YCo2Zn5 [#71] was studied in r²SCAN, where its volume equals 15.7 Å³ per atom.

Within r²SCAN, pectolite (NaCa2Si3O8(OH)) is found to have a volume of 12.0 Å³ per atom. As measured, it has a volume of 12.00 Å³/atom (diffraction).

Within r²SCAN, Ca2Au7Zn12 [#174] is found to have a volume of 17.5 Å³ per atom.

Sc4IrPt5 [C2/m] was studied in r²SCAN, where its volume equals 16.9 Å³ per atom.